DFT-r2SCAN predicts that Zr2MoMnGe2 (P-4m2, no. 115) has a V/N of 17.4 Å3/atom.

DFT-HSE06 predicts that Ba4O(O2)3 (C2/m) has a V/N of 17.8 Å3/atom.

r2SCAN+rVV10 gives GeTa4S8 (P63/mmc) a V/N of 19.8 Å3/atom.

r2SCANh predicts that UW23N48 (C222, no. 21) has a V/N of 20.8 Å3/atom.

DFT-r2SCAN gives CsHf4N5 (R-3m, no. 166) a V/N of 13.8 Å3/atom.

r2SCAN+rVV10 predicts that La3BiSe3 (R3c) has a V/N of 28.4 Å3/atom.

DFT-r2SCAN gives CsVO2(SO4) (Pbcm, no. 57) a V/N of 16.4 Å3/atom.

HSEsol gives CaLaTaO4F2 (P-1, no. 2) a V/N of 13.5 Å3/atom.

r2SCANh gives Ca23HgSb8(BO3)8 (P-6m2, no. 187) a V/N of 18.2 Å3/atom.

Experimentally, MgCl2 (P-3m1) has a volume of 22.68 Å³/atom (diffraction). r2SCAN+rVV10 gives MgCl2 (P-4m2) a V/N of 25.9 Å3/atom.

DFT-r2SCAN predicts that Ti2NbPt6 (Immm) has a V/N of 15.4 Å3/atom.

DFT-r2SCAN predicts that Ca10V6O25 (P-6, no. 174) has a V/N of 14.3 Å3/atom.

In experiments on KAuTe (P63/mmc), the volume is 30.36 Å³/atom (diffraction). r2SCAN+rVV10 predicts that KAuTe (P6_3/mmc, no. 194) has a V/N of 30.4 Å3/atom.

DFT-r2SCAN predicts that Sr10Co4N9 (P4/n) has a V/N of 20.2 Å3/atom.

DFT-r2SCAN gives Cu3Mg2TaO6 (P63/mcm) a V/N of 11.8 Å3/atom.

r2SCAN+rVV10 predicts that Cs2MnAl(CN)6 (Fm-3m, no. 225) has a V/N of 15.8 Å3/atom.